Calculated properties

- MgH2F4 in Pnnm: r2SCAN+rVV10 atomic volume 9.9 Å³ per atom
- AlNiF6 in P21/c: r2SCAN+U atomic volume 10.6 Å³ per atom
- SnPdPr in Pnma: r2SCAN atomic volume 23.9 Å³ per atom; vs observed: volume = 23.26 Å³/atom (diffraction)
- TlLaTe2 in P63/mmc: r2SCAN atomic volume 38.5 Å³ per atom
- Ni4MnO8 in C2/m: r2SCAN atomic volume 9.9 Å³ per atom
- AlPdLu in P63/mmc: r2SCAN atomic volume 18.9 Å³ per atom
- InZnGd2 in Fm-3m: PBE atomic volume 25.8 Å³ per atom
- LiPt2B2 in I4/mmm: r2SCAN atomic volume 11.7 Å³ per atom
- PdGd in Pm-3m: r2SCAN atomic volume 21.9 Å³ per atom; vs observed: PdGd (Cmcm): volume = 22.41 Å³/atom (diffraction)
- 4H-Ge in P63/mmc: r2SCAN+rVV10 atomic volume 22.6 Å³ per atom; vs observed: Ge (Fd-3m): volume = 22.63 Å³/atom (298 K, diffraction)
- CuFe2Cr3S8 in R3m: r2SCAN atomic volume 17.4 Å³ per atom
- BeB7 in Ima2: r2SCAN atomic volume 7.5 Å³ per atom
- tetragonal CsPb2Cl5 in I4/mcm: r2SCAN+rVV10 atomic volume 29.6 Å³ per atom; vs observed: volume = 30.19 Å³/atom (223 K, diffraction)
- Mn5Sb2O12 in R-3: r2SCAN atomic volume 11.0 Å³ per atom
- FeCuRb2Cl6 in I4/mmm: r2SCAN+U+rVV10 atomic volume 23.9 Å³ per atom
- HgTl2O2 in Pnnm: rev-vdW-DF2 atomic volume 22.5 Å³ per atom